Calculated properties

| formula | symmetry | system | theory | remark | result | observed |
|---|---|---|---|---|---|---|
| rock-salt ScN | Fm-3m, cubic | neutral N monovacancy (V_N), 32-atom host supercell, N-rich regime | LDA | doubtful: it includes the strain energy of another functional's geometry | defect formation energy 4.09 eV | - |
| Al4PSbAs2 | I-4 | - | GFN1-xTB (tight binding) | - | compression modulus 70 GPa | - |
| bcc Sn | Im-3m | - | MS2 | - | mean atomic volume 25.7 Å^3/atom | Sn (I41/amd): volume 27.05 Å³/atom (diffraction) |
| TaW6 | Fmmm | - | SevenNet-0 (machine-learned potential) | - | lowest q = 0 optical phonon frequency ν_opt (minus sign if imaginary) 24.78 cm⁻¹ | - |
| Cd2Zn3Se2Te3 | R3m, rhombohedral | - | PBE | doubtful: the gap is so narrow that the bands may be inverted | direction-averaged hole mass m_h (harmonic mean) 0.166 m_e | - |
| YbSi | Cmcm | (001) surface, 5.8 Å film | PBEsol | 4f levels left out | calculated E_g 0.00 eV | - |
| HAlO2 | - | neutral O monovacancy (V_O) (4-fold site) in a sheet, supercell size: 32 atoms | PBEsol | doubtful | ionization energy 3.22 eV | - |
| CaMgTe4 | P21/c, monoclinic | - | r²SCAN | - | direction-averaged hole mass m_h (harmonic mean) 0.555 m_e; mixing energy relative to MgTe2 and CaTe2 in the Pa-3 structure 10.10 meV per atom | - |
| YIn2N3(001) | Immm, orthorhombic | slab thickness = 10.0 Å | PBEsol | - | work function Φ 4.97 eV | - |
| W2MoN3 | P-6m2 | neutral W vacancy, 24-atom cell | LDA | - | average outward movement of the atoms coordinating the defect site 0.048 Å; displacement d_max of the most displaced host atom 0.117 Å | - |
| Co8GeSi7 | R3, rhombohedral | - | PBE | - | lattice parameter a 6.293 Å; lattice constant c 15.48 Å | - |
| rutile MoO2(100) | - | slab thickness = 4.7 Å | PBE | - | surface energy 1.16 J/m2 | - |